DFT results

In experiments on ZnTe (F-43m), the volume is 28.22 Å³/atom (diffraction). According to r2SCAN+rVV10, ZnTe (Cmcm) has a V/N of 24.3 A^3/atom. According to PBE0, AcZrNbO$_6$ (C2/m) has a V/N of 15.0 A^3/atom. Experimentally, Mg2Mo3O8 (P63mc) has a volume of 10.93 Å³/atom (293 K, diffraction). According to r2SCAN, Mg$_2$Mo$_3$O$_8$ (R3m) has a V/N of 11.3 A^3/atom. According to r2SCAN+rVV10, CdZn$_2$(CN$_2$)$_3$ (F222) has a V/N of 13.9 A^3/atom.